| compound | space group | case | functional | remark | result | lab value |
|---|---|---|---|---|---|---|
| hcp lutetium | - | uniaxially strained by -2.25% along [0001] | r2SCAN meta-GGA | doubtful | energy relative to the unstrained cell 5.475 meV/atom | - |
| HoInV2O8 | P4/nnc | - | PBE+U | - | lattice constant a 5.388 Å; lattice constant c 9.604 Å | - |
| Ca3PbF8 | Cmmm | +3% (001) biaxial strain | DFT (PBE) | - | longest distance from Pb to its first shell of neighbours 2.593 Å; strain normal to the (001) plane -2.840 % | - |
| Sc2InN3 | Immm | - | HSE06 hybrid DFT | - | calculated band gap 2.27 eV | - |
| FeCo3PtNi3 | P4mm | - | EAM (force field) | without LO-TO splitting | highest zone-center phonon frequency 306 cm-1 | - |
| NbSF2 | P4/mmm | -4.5% (001) biaxial strain | DFT (PBEsol) | without LO-TO splitting | highest zone-center phonon frequency 724 cm-1 | - |
| indium monosulfide | I4/mcm | - | DFT (PBE) | - | volume 26.5 Å³/atom | InS (Pnnm): volume = 23.29 Å³/atom (diffraction) |
| In2SeS | - | sheet, uniaxially strained in-plane by +2%, normal to a shortest lattice vector | DFT-LDA | - | ionization energy 6.30 eV | - |
| Sn2ZnO3 | Cmm2 | pressure: 3 GPa | PBE+D3(BJ) | doubtful: the gap is so narrow that the bands may be inverted | mean electron effective mass 0.41 m_e | - |
| CdMnTe2 | Cm | uniaxially strained by +3.6% along [010] | DFT (PBEsol) | - | net magnetic moment 0.00 μB/atom | - |
| LiPbI3 | Pm-3m | - | r2SCAN meta-GGA | doubtful: it includes the strain energy of another functional's geometry | formation energy -0.82 eV/atom | - |
| La4BiSb | Cmmm | - | SevenNet-l3i5 (machine-learned potential) | - | shear modulus (Hill average) 15.27 GPa; Young's modulus (Hill average) 41.64 GPa; highest zone-centre vibration of the computed cell 113.7 cm⁻¹; energy relative to the I4mm order 1.714 meV/atom | - |